LAK run on In2AlNSb2 (I-4m2), -1% biaxial strain in the (001) plane finished: volume = 26.8 Å³ per atom
HSE06@PBE run on Li₂CdZnP₂ (R3m), -3% [11̄00] uniaxial strain finished: calculated band gap = 1.57 eV
DFT (PBE) run on GaAl₃Sb₄ (R3m), biaxially strained by -1.5% in the (0001) plane finished: strain normal to the (0001) plane = 0.759 %
DFT (r2SCAN) run on Cu3Au-type HfRh₃, at a pressure of 8 GPa finished: density of states within about 0.2 eV of the Fermi level = 0.752 states/eV per atom, mean Fermi velocity = 4.889 10⁵ m/s, melting point = 2557 K [measured: HfRh3 (Pm-3m) at ambient pressure: melting point 2278 K (quoted from Okamoto's review of the experimental Hf-Rh phase diagram)]